DFT results

r²SCAN+rVV10 predicts that YIrC (P4/mmm) has a volume of 16.5 Å³/atom. r²SCAN+rVV10 gives lead iodide (Pnma) a density of 6.68 g/cm^3, a decomposition energy ΔE_d (compound minus competing phases) of 40 meV atom⁻¹ and an E_coh of 2.70 eV atom⁻¹. Measurements on PbI2 (P-3m1) find a cohesive energy of 140.5 kcal/mol (298 K). Measurements on PbI2 (hexagonal, P-3m1) find a density of 6160 kg/m³, or 6.16 g/cm³ (298 K). r²SCAN with independent particles and HSE06's gap, where absorption reaches 1 per μm predicts that Cu2ZnGeSe4 (I-4) (gap: HSE06, wavelength: 954, thickness: 500) has a photon energy at α = 1 × 10⁴ cm⁻¹ of 1.12 eV. PBEsol predicts that Sr2RhH4 (I4/mmm) has a resistivity of a square wire of width 8 nm at 300 K of 30.9 μΩ cm. r2SCAN predicts that anti-CdI2-type silver oxide (remark: the magnetic order is undecided) has a largest atomic magnetic moment of 0.24 μ_B, a saturation magnetisation μ_0M_s of 0.09 T, a magnitude of the spin polarisation P at the Fermi energy of 46 % and a min(E_non-FM) − E_FM of 3 meV per magnetic atom. r2SCAN gives LiLu3O4 (Pm-3m) a total magnetic moment per atom of 0.00 μB per atom. r²SCAN, of the electrons alone predicts that YCuOSe (P4/nmm) has a birefringence Δn of 0.201 and a RI of 2.648. r²SCAN+rVV10 predicts that La3Ir2C2I2 (Immm) has a density of 8.08 g/cm^3, an E_coh of 6.07 eV atom⁻¹ and a D(E_F) of 0.35 per eV per atom. r²SCAN+rVV10, at 0 K, by one route predicts that Al3CrO4(OH)4 (R3m) has a P_sp of 36.8 μC cm⁻². r²SCAN+rVV10 gives Cs2Bi2GeTe5 (R3m) a calculated VBM–CBM gap of 1.09 eV. a learned potential, Reuss's bound at 300 K, on a structure that the potential relaxed and DFT didn't gives Ni3TlAs (P-6m2) a bulk modulus in the Reuss approximation at 300 K computed with a machine-learned force field of 128.5 GPa. r²SCAN, from the Fermi surface predicts that V3Sn (Cmcm) has an average plasma frequency of 2.87 eV. r2SCAN gives Cs2SrV2O7 (R-3m) a formation energy per atom of -2.72 eV atom⁻¹. r²SCAN+rVV10 predicts that RbS3 (C2) has a dn_avg/dP of 107.02 10⁻³ per GPa, a maximum acousto-optic figure of merit M_2 for longitudinal waves of 699.89 10⁻¹⁵ s³/kg and a maximum Brillouin figure of merit n⁷p²/(ρv) of 7325.2 10⁻⁹ m² s/kg. r2SCAN gives NbRu2Zn (Fm-3m) a total magnetic moment per atom of 0.00 μB per atom. PBEsol predicts that VMoRuGa (F-43m) has a density of 9.56 g/cm^3 and a D(E_F) of 1.14 per eV per atom. r2SCAN predicts that Cs2Mo3O9(SeO3) (P6_3) has a lowest eigenvalue of the piezoelectric strain tensor d_3jk (field along polar axis 3) of -2.9 pC/N, a k²_max (thickness-shear mode) of 12.0 %, a maximum effective transverse piezoelectric coefficient e31,f of 0.42 C/m2 and a (e31,f²/ε)_max of 2.3 GPa. G₀W₀@r²SCAN (with r²SCAN's spin-orbit coupling added) gives cesium dichloroiodide (R-3m) a calculated G0W0+SOC direct band gap of 4.91 eV and a calculated minimum direct gap minus fundamental gap from G0W0 with spin-orbit coupling of 0.26 eV. HSE06 predicts that MgCdZnP2 (P2/m) has a calculated smallest direct band-gap energy E_g,dir of 1.43 eV. r2SCAN predicts that B2 TaRu (Pm-3m) has a r.m.s. velocity on the Fermi surface of 5.01 10⁵ m/s. r²SCAN+rVV10 gives ZnAl2SiP4 (Pc) a density of 2.87 g/cm^3, a decomposition energy ΔE_d (compound minus competing phases) of 18 meV atom⁻¹ and an E_coh of 4.07 eV atom⁻¹. HSE06 with spin-orbit coupling where it matters predicts that LiSiS (P-3m1) has an electron effective mass of 0.23 m_e. r²SCAN with independent particles and r²SCAN's gap, at long wavelengths gives MgCdSn2P4 (I-42m) a static birefringence Δn (IPA) of 0.025 and an independent-particle refractive index in the long-wavelength limit of 3.15. HSE06 gives K2SrO2 (Ibam) a calculated smallest direct band-gap energy E_g,dir of 3.01 eV, a density of 2.87 g/cm^3 and a decomposition energy ΔE_d (compound minus competing phases) of 92 meV atom⁻¹. r²SCAN with independent particles and r²SCAN's gap, where absorption reaches 1 per μm predicts that CsGeSiH (P3m1) has a photon energy at α = 1 × 10⁴ cm⁻¹ of 1.62 eV. r2SCAN gives NaGeTaO5 (C2/c) a volume of 12.8 Å³/atom. As measured, it has a volume of 12.88 Å³/atom (295 K, diffraction). r2SCAN gives LiOsP (P4/nmm) a density of 8.18 g/cm^3, a decomposition energy ΔE_d (compound minus competing phases) of 5 meV atom⁻¹, an E_coh of 4.91 eV atom⁻¹ and a D(E_F) of 0.25 per eV per atom. r2SCAN predicts that zinc azide (I-42d) has a volume of 18.4 Å³/atom. HSE06 gives strontium nitride iodide (R-3m) a calculated smallest direct band-gap energy E_g,dir of 2.84 eV. r²SCAN+rVV10 gives SrCuScTe3 (Cmcm) a density of 5.83 g/cm^3, a decomposition energy ΔE_d (compound minus competing phases) of -7 meV atom⁻¹ and an E_coh of 4.27 eV atom⁻¹. r2SCAN predicts that CsInMo2O8 (P-3) has a formation energy per atom of -2.15 eV atom⁻¹. isotropic Eliashberg theory in PBEsol predicts that Ba2Bi2Sb (Imm2) has a T_c (isotropic Migdal–Eliashberg) of 4.8 K.